## HfNiCu in I4mm
r²SCAN results
density ρ: 11.59 g cm⁻³
average nearest-neighbor distance: 2.635 angstrom
a-axis lattice constant: 3.261 angstrom
c: 8.104 angstrom
average Hf-site bond length (10 nearest neighbors): 2.682 angstrom

## In3Al3P5N in P3m1
r²SCAN results
density ρ: 3.874 g cm⁻³
average nearest-neighbor distance: 2.311 angstrom
a-axis lattice constant: 3.916 angstrom
c: 19.18 angstrom
average N-site bond length (4 nearest neighbors): 2.221 angstrom

## Hg2Zn2S3Te in P3m1
r²SCAN results
density ρ: 6.340 g cm⁻³
average nearest-neighbor distance: 2.458 angstrom
a-axis lattice constant: 4.075 angstrom
c: 13.77 angstrom
average Hg-site bond length (4 nearest neighbors): 2.626 angstrom

## Ti4AlBi in C2/m
r²SCAN results
density ρ: 6.594 g cm⁻³
average nearest-neighbor distance: 2.831 angstrom
mean interatomic distance between bismuth and its 12 nearest neighbouring atoms: 2.993 angstrom

## VCr2 in Fd-3m
r²SCAN results
density ρ: 6.952 g cm⁻³
average nearest-neighbor distance: 2.492 angstrom
a-axis lattice constant: 6.665 angstrom
average V-site bond length (16 nearest neighbors): 2.794 angstrom

## TaIr2In in I4/mmm
r²SCAN results
density ρ: 17.43 g cm⁻³
average nearest-neighbor distance: 2.802 angstrom
a-axis lattice constant: 4.146 angstrom
c: 7.541 angstrom
average Ta-site bond length (12 nearest neighbors): 2.845 angstrom

## HfTiMnRu in P4mm
r²SCAN results
density ρ: 10.45 g cm⁻³
average nearest-neighbor distance: 2.674 angstrom
a-axis lattice constant: 3.115 angstrom
c: 6.261 angstrom
average Ru-site bond length (14 nearest neighbors): 2.889 angstrom

## CaLuZn4 in F-43m
r²SCAN results
density ρ: 7.122 g cm⁻³
average nearest-neighbor distance: 2.844 angstrom
a-axis lattice constant: 7.631 angstrom
average Lu-site bond length (16 nearest neighbors): 3.198 angstrom

## BaPdSnSi2 in I4mm
r²SCAN results
density ρ: 6.174 g cm⁻³
average nearest-neighbor distance: 2.738 angstrom
a-axis lattice constant: 4.618 angstrom
c: 10.56 angstrom
average Sn-site bond length (5 nearest neighbors): 2.792 angstrom

## luzonite Ga0.75Al0.25As
r²SCAN results
density ρ: 4.884 g cm⁻³
average nearest-neighbor distance: 2.453 angstrom
a-axis lattice constant: 5.669 angstrom
average As-site bond length (4 nearest neighbors): 2.455 angstrom

## Fe3PbGe2 in P-6m2
r²SCAN results
density ρ: 8.552 g cm⁻³
average nearest-neighbor distance: 2.537 angstrom
a-axis lattice constant: 5.111 angstrom
c: 4.463 angstrom
average Ge-site bond length (6 nearest neighbors): 2.597 angstrom

## B3P2N in P3m1
r²SCAN results
density ρ: 3.080 g cm⁻³
average nearest-neighbor distance: 1.767 angstrom
a-axis lattice constant: 3.028 angstrom
c: 14.72 angstrom
average N-site bond length (4 nearest neighbors): 1.753 angstrom

## ordered Sn0.5Ge0.5As in Cm
r2SCAN+D3(BJ) results
density ρ: 5.543 g cm⁻³
average nearest-neighbor distance: 2.518 angstrom
a-axis lattice constant: 16.07 angstrom
b lattice parameter: 3.923 angstrom
c: 9.883 angstrom
angle β between the conventional lattice vectors a and c: 100.3 °

## Sr2AgIn3 in Cm
r²SCAN results
density ρ: 6.059 g cm⁻³
average nearest-neighbor distance: 3.063 angstrom
a-axis lattice constant: 11.70 angstrom
b lattice parameter: 4.952 angstrom
c: 8.001 angstrom
angle β between the conventional lattice vectors a and c: 132.1 °

## InAl2GaAs2Sb2 in Pm
r²SCAN results
density ρ: 4.804 g cm⁻³
average nearest-neighbor distance: 2.538 angstrom
a-axis lattice constant: 6.981 angstrom
b lattice parameter: 4.259 angstrom
c: 7.346 angstrom
angle β between the conventional lattice vectors a and c: 90.06 °

## K2LiSb in F-43m
GGA-PBEsol results
density ρ: 2.916 g cm⁻³
average nearest-neighbor distance: 3.370 angstrom
a-axis lattice constant: 7.782 angstrom
average K-site bond length (8 nearest neighbors): 3.370 angstrom

## BaSbAsBi in Cm
r²SCAN results
density ρ: 6.486 g cm⁻³
average nearest-neighbor distance: 2.893 angstrom
a-axis lattice constant: 13.00 angstrom
b lattice parameter: 8.628 angstrom
c: 5.364 angstrom
angle β between the conventional lattice vectors a and c: 112.4 °

## SrCaBr4 in Cmmm
r²SCAN results
density ρ: 3.396 g cm⁻³
average nearest-neighbor distance: 2.929 angstrom
a-axis lattice constant: 9.849 angstrom
b lattice parameter: 9.863 angstrom
c: 4.503 angstrom
average Br-site bond length (3 nearest neighbors): 2.979 angstrom

## stannite Cu2ZnSnS4
GGA-PBEsol results
density ρ: 4.691 g cm⁻³
average nearest-neighbor distance: 2.301 angstrom
a-axis lattice constant: 5.375 angstrom
c: 10.77 angstrom
average Cu-site bond length (4 nearest neighbors): 2.272 angstrom
measured: density 4.54 g/cm³ (kesterite, powder, measured density, not X-ray, direct density measurement), a = 5.434, c = 10.856 Å (single crystal, single-crystal diffraction)

## AuCuAl in P3m1
r²SCAN results
density ρ: 10.89 g cm⁻³
average nearest-neighbor distance: 2.584 angstrom
a-axis lattice constant: 4.253 angstrom
c: 2.798 angstrom
average Al-site bond length (11 nearest neighbors): 2.769 angstrom

## MgCd2S3 in Immm
HSE06 results
density ρ: 4.911 g cm⁻³
average nearest-neighbor distance: 2.660 angstrom
a-axis lattice constant: 3.800 angstrom
b lattice parameter: 5.379 angstrom
c: 11.42 angstrom
average Cd-site bond length (6 nearest neighbors): 2.711 angstrom

## NbTi2Mo3 in Amm2
r²SCAN results
density ρ: 8.167 g cm⁻³
average nearest-neighbor distance: 2.675 angstrom
a-axis lattice constant: 3.167 angstrom
b lattice parameter: 4.607 angstrom
c: 13.28 angstrom
average distance from the Ti site to the atoms in its nearest-neighbour shell: 2.881 angstrom

## Zn3Sn3SbP5 in Cm
r²SCAN results
density ρ: 4.790 g cm⁻³
average nearest-neighbor distance: 2.432 angstrom
a-axis lattice constant: 7.073 angstrom
b lattice parameter: 12.27 angstrom
c: 7.028 angstrom
angle β between the conventional lattice vectors a and c: 109.5 °

## EuAg2Zn2 in I4/mmm
GGA-PBEsol results
density ρ: 8.373 g cm⁻³
average nearest-neighbor distance: 2.677 angstrom
a-axis lattice constant: 4.206 angstrom
c: 11.18 angstrom
average Eu-site bond length (16 nearest neighbors): 3.358 angstrom

## V2W3C5 in Amm2
r²SCAN results
density ρ: 11.90 g cm⁻³
average nearest-neighbor distance: 2.156 angstrom
a-axis lattice constant: 2.779 angstrom
b lattice parameter: 14.38 angstrom
c: 4.979 angstrom
average V-site bond length (6 nearest neighbors): 2.149 angstrom

## Sr2ZnPbS4 in P2/m
r²SCAN results
density ρ: 4.786 g cm⁻³
average nearest-neighbor distance: 2.710 angstrom
a-axis lattice constant: 6.962 angstrom
b lattice parameter: 4.231 angstrom
c: 7.137 angstrom
angle β between the conventional lattice vectors a and c: 108.1 °

## NaSbS in P2_1/m
r²SCAN results
density ρ: 3.403 g cm⁻³
average nearest-neighbor distance: 2.523 angstrom
a-axis lattice constant: 5.304 angstrom
b lattice parameter: 4.430 angstrom
c: 7.356 angstrom
angle β between the conventional lattice vectors a and c: 93.49 °

## Hf3Se2 in I4/mmm
r2SCAN+D3(BJ) results
density ρ: 10.96 g cm⁻³
average nearest-neighbor distance: 2.737 angstrom
a-axis lattice constant: 3.536 angstrom
c: 16.81 angstrom
average Se-site bond length (5 nearest neighbors): 2.737 angstrom

## AgScS2 in I-42d
HSE06 results
density ρ: 3.680 g cm⁻³
average nearest-neighbor distance: 2.481 angstrom
a-axis lattice constant: 5.805 angstrom
c: 11.62 angstrom
mean interatomic distance between scandium and its 4 nearest neighbouring atoms: 2.446 angstrom

## Pt4Te4SSe3 in Cm
rVV10 results
density ρ: 9.001 g cm⁻³
average nearest-neighbor distance: 2.599 angstrom
a-axis lattice constant: 13.65 angstrom
b lattice parameter: 7.888 angstrom
c: 5.344 angstrom
average Pt-site bond length (6 nearest neighbors): 2.653 angstrom

## In3BN2SbP in Cm
r²SCAN results
density ρ: 5.942 g cm⁻³
average nearest-neighbor distance: 2.020 angstrom
a-axis lattice constant: 13.52 angstrom
b lattice parameter: 3.771 angstrom
c: 6.495 angstrom
angle β between the conventional lattice vectors a and c: 115.2 °

## K2AlGaTe4 in I-42m
r²SCAN results
density ρ: 4.354 g cm⁻³
average nearest-neighbor distance: 2.864 angstrom
a-axis lattice constant: 8.650 angstrom
c: 6.986 angstrom
average Ga-site bond length (4 nearest neighbors): 2.657 angstrom